Calculations on CoAu₂Cu (space group C2/m, No. 12) (+2% biaxial strain in the (100) plane, other dimensions held) with SevenNet-0 (machine-learned potential) yield an elastic strain energy of 11.47 meV atom⁻¹ and an average in-plane stress (tensile positive) of 5.575 GPa. With GFN1-xTB (tight binding), we obtain for zinc-blende vanadium mononitride a volume per atom of 9.5 Å3/atom. Experiment gives VN (Fm-3m) a volume of 8.77 Å³/atom (diffraction). Calculations on BAl6PAs6 (space group Imm2) with WC yield an electron effective mass m* of 0.39 m_e. Calculations on Pb₂SbI (space group P3m1, No. 156) with GGA-PBEsol yield a second-order elastic constant C11 of 35.82 GPa, a second-order elastic constant C12 of 16.21 GPa, a second-order elastic constant C13 of 16.61 GPa, a second-order elastic constant C33 of 30.22 GPa and a second-order elastic constant C44 of -3.90 GPa. With rVV10, we obtain for MoSnTe4 (space group P3m1) (remark: doubtful) a mean nearest-neighbor separation of 2.916 Å, a lattice parameter a of 3.880 Å and a cell length c of 13.84 Å. Calculations on KNaSe (space group Pnma, No. 62) with WC yield a calculated electronic band gap of 2.08 eV. Calculations on Ge3C2 (space group Cm) (-0.75% biaxial strain in the (001) plane) with GGA-PBE yield a lattice parameter a of 19.31 Å, a unit cell dimension b of 3.059 Å, a cell length c of 4.894 Å, a D_calc of 5.723 g/cm^3, a mean nearest-neighbor separation of 1.942 Å and a distance from carbon to the closest atom in its first coordination shell of 1.499 Å. Calculations on α-magnesium dihydride with GW (G₀W₀@PBE) yield a calculated electronic band gap of 5.79 eV.